Crystal & Symmetry & System & Functional & Mean atomic volume [Å^3/atom] & measured \\
\hline
trigonal Ga3Sb2As & P3m1 & -1.5% biaxial strain in the (0001) plane & MACE-MPA-0 (machine-learned potential) & 27.2 & - \\
hexagonal NbTa2N3 & P-6 & - & PET-OMat-S (machine-learned potential) & 11.6 & - \\
filled skutterudite Ru4LaP12 & - & - & r²SCAN & 15.5 & - \\
monoclinic W2InCuO8 & P2 & - & PBE & 12.1 & W2InCuO8 (C2/c): volume 11.68 Å³/atom (diffraction) \\